First-principles data

HSE06 gives Pb$_{5}$CdSe$_{3}$Te$_{3}$ (space group #1) a theoretical widest band gap in the vicinity of the Fermi level of 1.115 eV and a theoretical E$_{gap}$ (HOMO-LUMO) of 1.115 eV.
HSE06+D3 gives a $\mathrm{F_{O}}$ center in rhombohedral YOCl (substitution level 1/8) a theoretical widest band gap in the vicinity of the Fermi level of 4.310 eV, a theoretical E$_{gap}$ (HOMO-LUMO) of 1.520 eV, a net μ$_{spin}$ per cell of 1 Bohr magnetons and a largest atomic spin magnetic moment of 0.108 Bohr magnetons.
r²SCAN+D3(BJ)-ATM predicts that orthorhombic CaZrO$_{3}$ has a theoretical widest band gap in the vicinity of the Fermi level of 4.606 eV and a theoretical E$_{gap}$ (HOMO-LUMO) of 4.606 eV.
PBEsol gives a $\mathrm{Bi_{Ba}}$ center (site 1 of 2) in BaTiO$_{3}$ (space group #20) (substitution level 1/6) a theoretical widest band gap in the vicinity of the Fermi level of 2.206 eV and a theoretical E$_{gap}$ (HOMO-LUMO) of 0.000 eV. In experiments on undoped BaTiO3 (P4mm), the band gap is 3.2 eV.
DD-r²SCANH gives a $\mathrm{v_{Rb}}^{×}$ center (6-fold site) in Rb$_{3}$CrH$_{6}$ (space group #225) (40 atoms/cell) (remark: doubtful) a theoretical widest band gap in the vicinity of the Fermi level of 2.416 eV.
DD-PBE0 gives a $\mathrm{v_{Sn}}^{×}$ center (site 2 of 3) in HfSn$_{3}$S$_{4}$Se$_{4}$ (space group #156) (36 atoms/cell) a theoretical widest band gap in the vicinity of the Fermi level of 1.220 eV and a theoretical E$_{gap}$ (HOMO-LUMO) of 1.220 eV.
PBEsol+D3(BJ) predicts that a $\mathrm{Au_{Cd}}$ center in BeCd$_{4}$Te$_{5}$ (space group #82) (substitution level 1/12) has a theoretical widest band gap in the vicinity of the Fermi level of 0.785 eV and a theoretical E$_{gap}$ (HOMO-LUMO) of 0.000 eV.
rVV10 gives a $\mathrm{v_{S}}^{×}$ center in ordered ZrS$_{0.4}$Se$_{1.6}$ (space group #12) (30 atoms/cell) a theoretical widest band gap in the vicinity of the Fermi level of 0.570 eV and a theoretical E$_{gap}$ (HOMO-LUMO) of 0.000 eV.
HSE06 gives a $\mathrm{v_{Ga}}^{×}$ center (site 1 of 2) in InGa$_{4}$Te$_{7}$ (space group #31) (24 atoms/cell) a theoretical widest band gap in the vicinity of the Fermi level of 0.450 eV and a theoretical E$_{gap}$ (HOMO-LUMO) of 0.000 eV.
RS-DDH predicts that Zn substituting for Sc in wolframite-type ScNbO4 (space group P2/c) (1 in 8) has a theoretical widest band gap in the vicinity of the Fermi level of 4.849 eV, a theoretical E$_{gap}$ (HOMO-LUMO) of 0.000 eV, a net μ$_{spin}$ per cell of 1 Bohr magnetons and a largest atomic spin magnetic moment of 0.094 Bohr magnetons. In the lab, undoped ScNbO4 (monoclinic wolframite-type, P2/c) shows a band gap of 4.8 eV (powder, UV-vis diffuse reflectance).
HSE06 gives a $\mathrm{Mn_{Fe}}$ center in Cs$_{4}$KLiFe$_{2}$F$_{12}$ (space group #166) (substitution level 1/4) (remark: doubtful) a theoretical widest band gap in the vicinity of the Fermi level of 3.753 eV.
LDA predicts that a neutral Al vacancy (site 1 of 2) in GaAl3N4 (space group P-4m2) (32-atom cell) has a theoretical widest band gap in the vicinity of the Fermi level of 2.740 eV and a theoretical E$_{gap}$ (HOMO-LUMO) of 0.000 eV. Experimentally, Al0.75Ga0.25N (alloy, wurtzite, P63mc) has a band gap of 5.25 eV (film, 300 K, deep-UV photoluminescence).
HSE06 gives a $\mathrm{Ga_{Hg}}$ center in BeHg$_{3}$Te$_{4}$ (space group #215) (substitution level 1/12) a theoretical widest band gap in the vicinity of the Fermi level of 0.737 eV and a theoretical E$_{gap}$ (HOMO-LUMO) of 0.000 eV.
rev-vdW-DF2 predicts that a $\mathrm{v_{Cd}}^{×}$ center in CdMnBr$_{4}$ (space group #166) (24 atoms/cell) (remark: doubtful: the moment doesn't fit the electron count, so bands are partly filled on this k-mesh) has a theoretical widest band gap in the vicinity of the Fermi level of 1.315 eV and a theoretical E$_{gap}$ (HOMO-LUMO) of 0.000 eV.
HSEsol gives Te substituting for S in a sheet of TiS2 (1 in 24) a theoretical widest band gap in the vicinity of the Fermi level of 0.500 eV and a theoretical E$_{gap}$ (HOMO-LUMO) of 0.500 eV.
HSE06 predicts that BeTe (space group #216) has a theoretical widest band gap in the vicinity of the Fermi level of 2.698 eV and a theoretical E$_{gap}$ (HOMO-LUMO) of 2.698 eV. In the lab, it shows a band gap of 2.7 eV (zincblende).